Simulation summary

Within RS-DDH, Mg2Zn3O5 (Imm2, no. 44) is found to have a theoretical min. direct gap of 4.105 eV. Experiment gives Zn0.6Mg0.4O (alloy, wurtzite, P63mc) an optical gap of 4.35 eV (film, 298 K, approximate, excitonic absorption edge, barrier layers, optical transmittance).

InSb (Cmcm) (+3.6% biaxial strain in the (010) plane, other dimensions held) was studied in AM05, where its density of electronic states g(E) within roughly 0.4 eV on either side of the Fermi level equals 0.460 states/eV per atom.

Lu2ZrN3 (P-3m1, no. 164) was studied in HSE06, where its density of electronic states g(E) within roughly 0.4 eV on either side of the Fermi level equals 0.147 states/eV per atom.

Within r2SCAN, Cs2AuCdI (P4/nmm, no. 129) is found to have a mean atomic volume of 46.7 Å^3/atom.

AgNiP (I4/mmm) was studied in r2SCAN, where its ρλ along the c-axis equals 38.20 10⁻¹⁶ Ω m².

Within LDA, germanium(IV) oxide (P-3m1, no. 164) is found to have a lowest zone-centre optic mode frequency (negative when imaginary) of 417.4 cm-1.

2H-tungsten(IV) sulfide (P63/mmc, no. 194) (+3% uniaxial deformation along [11-20]) was studied in optB88-vdW, where its E(ε) − E(0) equals 10.51 meV/atom and its σ (uniaxial, tension positive) equals 5.919 GPa.

Within HSE06, NaRuF6 (R-3, no. 148) (remark: doubtful: it relaxed to a cell whose proportions differ from the given one's by over 8%) is found to have an E_form of -2.23 eV atom⁻¹.

Within QSGW, GaTaO4 (Cmmm) (+2% uniaxial strain along [100]) is found to have a theoretical energy gap of 4.60 eV. When unstrained GaTaO4 (P2/c) is measured, the band gap is 4.61 eV (powder, diffuse reflectance).

Within HSE06, SrCuGe (P63/mmc, no. 194) (biaxially strained by +1.6% in the (11-20) plane, cell otherwise fixed) is found to have a theoretical energy gap of 0.00 eV.

HfSn2PtS8 (C2/m) (-1.5% biaxial strain in the (100) plane) was studied in BEEF-vdW, where its E(ε) − E(0) equals 2.359 meV/atom and its avg. in-plane stress (+ = tension) equals -1.062 GPa.

BaAgAuF6 (C2, no. 5) was studied in SevenNet-l3i5 (machine-learned potential), where its mean atomic volume equals 18.7 Å^3/atom.